DFT results

Task: estimate the PBEsol result for TcMnRh₂ (Pmma).
Answer: formation energy -0.17 eV per atom

Q: What does r2SCAN give for TiNbN₂ (I4₁/amd)?
A: The formation energy is -1.53 eV per atom.

Q: What does r2SCAN give for LiTa₂O₄(AsO₄) (P1)?
A: The formation energy is -2.48 eV per atom.

Task: estimate the r2SCAN result for Ag2AuIn4Pb2 (I4/mmm).
Answer: formation energy -0.09 eV per atom

Q: What does r2SCAN+U give for BaMn(CO₃)F₂ (P6₃/m)?
A: The formation energy is -2.73 eV per atom.

Task: estimate the r2SCAN result for PdNbS₂ (P6₃/mmc).
Answer: formation energy -0.92 eV per atom

Q: What does r2SCAN give for BaCuAl₄Ge₂ (P4/mmm)?
A: The formation energy is -0.39 eV per atom.

Q: What does r2SCAN give for Ba2SrV2O8 (R-3m)?
A: The formation energy is -3.12 eV per atom.

Q: What does r2SCAN+rVV10 give for SiAsO3F (Pnma)?
A: The formation energy is -2.38 eV per atom.

Q: What does HSEsol give for NaLi₃Cl₄ (Cmmm)?
A: The formation energy is -1.96 eV per atom.

Task: estimate the PBE result for Zr2Ni2Sn (P4/mbm).
Answer: formation energy -0.58 eV per atom

Q: What does r2SCAN+rVV10 give for TiOF (Pmmn)?
A: The formation energy is -3.35 eV per atom.

Q: What does r2SCAN give for AgInS₂ (R3̄m)?
A: The formation energy is -0.53 eV per atom.

Task: estimate the HSE06 result for Li2AgF6 (C2/m).
Answer: formation energy -1.76 eV per atom

Q: What does r2SCAN give for Ba₃RhO₅ (Immm)?
A: The formation energy is -2.28 eV per atom.

Q: What does r2SCAN give for ThAsNSe₂ (P2₁/m)?
A: The formation energy is -1.16 eV per atom.

Q: What does r2SCAN give for Rb₃SeBr (R3̄m)?
A: The formation energy is -1.50 eV per atom.

Q: What does PBE give for Ta₅C₃S₄ (P3m1)?
A: The formation energy is -0.85 eV per atom.

Q: What does r2SCAN+U give for KVO₃ (Pbcm)?
A: The formation energy is -2.43 eV per atom.
In the lab, KVO3 (Pbcm) shows a formation enthalpy of -1170 kJ/mol (orthorhombic).

Q: What does r2SCAN give for SrCeN₂ (Pmmm)?
A: The formation energy is -1.31 eV per atom.

Task: estimate the r2SCAN result for M'-type YTaO₄.
Answer: formation energy -3.56 eV per atom
In the lab, it shows a formation enthalpy of -2067 kJ/mol, or -3.571 eV/atom (M' monoclinic, powder, 298 K, oxide melt solution calorimetry with literature oxide enthalpies).

Task: estimate the r2SCAN result for perovskite RbCuF₃ (I4/mcm).
Answer: formation energy -2.38 eV per atom

Q: What does r2SCAN+rVV10 give for SrMgSiS₄ (I4̄)?
A: The formation energy is -1.54 eV per atom.

Q: What does r2SCAN give for CuCd₂AlTe₄ (I4̄)?
A: The formation energy is -0.49 eV per atom.